Simulation summary

cubic CoNi₃Al₄ (#229) by DFT-PBEsol => cell parameter a 5.710 Å, calculated density 6.118 g/cm3, average nearest-neighbor distance ⟨dNN⟩ 2.472 Å, d_min(Ni–first shell) 2.472 Å, maximum distance from Ni to its first-shell neighbors 2.472 Å
Sb4SeS (P3m1) by rev-vdW-DF2 => calculated density 6.013 g/cm3, average nearest-neighbor distance ⟨dNN⟩ 2.875 Å, cell parameter a 4.112 Å, unit-cell edge length c 22.55 Å, avg. 1NN shell distance (Sb site) 3.011 Å
KCuO (P63/mmc) by SevenNet-0 (machine-learned potential) => mean atomic volume 17 Å3/atom; vs measured: KCuO (I-4m2): volume 19.82 Å³/atom (diffraction)
tetragonal Fe₂Co₃Ni₃ (#99), +3% biaxial strain in the (001) plane by DFT-PBEsol => net magnetization 1.5 μB per atom
Ga2TeSe (R-3m), +2% biaxial strain in the (11-20) plane by revPBE => D(E) averaged from about 0.2 eV below to about 0.2 eV above EF 0.421 states/eV per atom
trigonal BaAlGeH (#156) by PET-MAD-S 1.6+D3(BJ) (machine-learned potential) => mean atomic volume 21 Å3/atom; vs measured: volume 21.32 Å³/atom (300 K, diffraction)
rhombohedral MgZnO₂ (#166), -1% biaxial strain in the (0001) plane by DFT-PBE => hole effective mass (harmonic mean over directions) 1.074 m₀, strain energy 2.310 meV per atom, average in-plane stress (σxx + σyy)/2 (tensile > 0) -3.528 GPa
zinc-blende copper(I) chloride (#216), +2% uniaxial strain along [001] by GFN1-xTB (tight binding) => strain energy 0.544 meV per atom, axial stress under uniaxial loading (tensile positive) 0.426 GPa
CdHgBr₄, two-dimensional (2D) nanosheet, on the lattice of CdHgCl4 by DFT-PBE => ionization potential (IP) 6.9 eV
orthorhombic AuAg₉In₂ (#65), +0.8% uniaxial strain along [100] by PET-MAD-S 1.6 (machine-learned potential) => mean atomic volume 18 Å3/atom
Pd2Si (Pnnm), at 10 GPa by DFT-r2SCAN => mean atomic volume 14 Å3/atom; vs measured: Pd2Si (P-62m) at ambient pressure: volume 13.94 Å³/atom (diffraction)
HfVO4 (P-4m2), at 20 GPa by DFT-PBE => mean atomic volume 9 Å3/atom
orthorhombic Hf₂Ti₃N₅ (#71), +1.6% biaxial strain in the (001) plane by CHGNet 0.3.0 (machine-learned potential) => strain energy 4.128 meV per atom, average in-plane stress (σxx + σyy)/2 (tensile > 0) 3.758 GPa
trigonal Al₆PAs₅ (#156) by DFT-PBEsol => CBM effective mass 0.32 m₀
rhombohedral Al₂AsSb (#160), +2% uniaxial strain along [11-20], other dimensions held by PET-MAD-S 1.6 (machine-learned potential) (remark: without LO-TO splitting) => highest phonon wavenumber at q = 0 (without LO–TO splitting) 348 1/cm
Re3Co3Pt2 (P-6m2) by revTPSS => D(E) averaged from about 0.2 eV below to about 0.2 eV above EF 0.967 states/eV per atom, spin polarization near the Fermi level -5.16 %, largest single-site spin moment (m_max) 1.095 Bohr magnetons